First-principles data

| Compound | Space group | System | Theory | Remark | IP [eV] | experiment |
|---|---|---|---|---|---|---|
| (110) Br6CrCs2K surface | Fm-3m, No. 225 | t_film = 7.9 Å | DFT (PBEsol) | - | 5.2 | - |
| SrCaHgP2 | Cmc21 | (010) surface, 8.3 Å film | hybrid DFT (HSE06) | - | 2.9 | - |
| (010) AlO8ScTa2 surface | Cmmm, No. 65 | t_film = 10.1 Å | DFT (r2SCAN) | - | 7.2 | - |
| stannic oxide (SnO2) | Pnma, No. 62 | (001) surface plane, t_film = 5.6 Å | DFT (PBEsol) | - | 7.9 | SnO2 (rutile, P42/mnm): ionisation energy 8.5 eV |
| AsP | P2/m, No. 10 | isolated sheet, 2 monolayers | optB88-vdW | - | 5.2 | - |
| (001) CsS2V surface | C2/c, No. 15 | t_film = 10.3 Å | DFT (PBEsol) | - | 3.9 | - |
| (11-20) Al2NP surface | R3m, No. 160 | t_film = 3.5 Å | hybrid DFT (HSE06) | - | 6.5 | - |
| (100) Al2InNP2 surface | Imm2, No. 44 | t_film = 5.6 Å | SG4 | - | 5.3 | - |
| K3Cl2I | P-3m1 | (11-20) surface, 6.9 Å film | N12-SX | - | 5.7 | - |
| (001) monoclinic manganese metagermanate surface | - | t_film = 5.2 Å | DFT (LDA) | not the ground state | 5.0 | - |
| potassium hexafluoroiridate(V) (KIrF6) | R-3m, No. 166 | (11-20) surface plane, t_film = 11.4 Å | hybrid DFT (HSE06) | - | 8.5 | - |
| (001) As2BaP surface | C2/m, No. 12 | t_film = 13.5 Å | HSEsol | - | 4.1 | - |
| ZnBi2O4 | C2/m | (010) surface, 3.4 Å film | DFT (r2SCAN) | - | 5.8 | - |
| CmCl3 | P63/m | (10-10) surface, 12.7 Å film | DFT (PBEsol) | - | 7.4 | - |
| distrontium cerate (Sr2CeO4) | Pbam, No. 55 | (010) surface plane, t_film = 10.3 Å | hybrid DFT (HSE06) | - | 5.1 | - |
| Mg3MnO4 | I4/mmm | (100) surface, 8.5 Å film | HSE12 | not the ground state; doubtful: this k-mesh is coarse for a metal | 3.8 | - |
| AlLiP2S6 | - | isolated sheet | hybrid DFT (HSE06) | - | 7.2 | - |
| (001) Ruddlesden-Popper strontium orthotitanate surface | I4/mmm, No. 139 | t_film = 18.8 Å | TPSS | - | 4.0 | - |
| cadmium hexafluorozirconate (CdZrF6) | Fm-3m, No. 225 | (001) surface plane, t_film = 8.4 Å | WC | - | 9.7 | - |
| Mg2CdHgTe4 | P3m1 | (11-20) surface, 11.4 Å film | hybrid DFT (HSE06) | - | 5.8 | - |
| (100) Ag2KSbSe4 surface | I-42m, No. 121 | t_film = 7.0 Å | r²SCAN+D4 | - | 5.2 | - |
| BaAl2Ti2O8 | P-3 | (10-11) surface, 8.2 Å film | HSEsol+SOC | - | 7.6 | - |
| SrCaAg2As2 | P-3m1 | (11-20) surface, 11.1 Å film | r²SCAN+rVV10 | - | 3.9 | - |
| (001) Ca2MgO3 surface | Immm, No. 71 | t_film = 9.8 Å | r²SCAN+D4 | - | 3.4 | - |
| (10-10) Al2As3Ga surface | P63mc, No. 186 | t_film = 6.9 Å | HSEsol | - | 5.7 | - |
| NiSbO2 | C2221 | (110) surface, 8.8 Å film | PBEsol+U | - | 4.3 | - |
| Cs2BaCd2Te4 | C2/m | (010) surface, 7.1 Å film | DFT (PBEsol) | - | 3.3 | - |
| GeP | R-3m | sheet, 2 layers | rVV10 | - | 5.3 | - |
| (001) GaLiO6Si2 clinopyroxene surface | C2/c, No. 15 | t_film = 5.0 Å | r²SCAN+D4 | - | 6.6 | - |
| GaIn5S3Se3 | Cm, No. 8 | isolated sheet, 2 monolayers | optPBE-vdW | - | 6.0 | - |
| silver nickelate (AgNiO2) | C2/c, No. 15 | (001) surface plane, t_film = 5.0 Å | DFT (LDA) | - | 5.3 | - |
| silver aluminum diselenide (AgAlSe2) | R-3m, No. 166 | (10-10) surface plane, t_film = 6.4 Å | WC | - | 4.7 | - |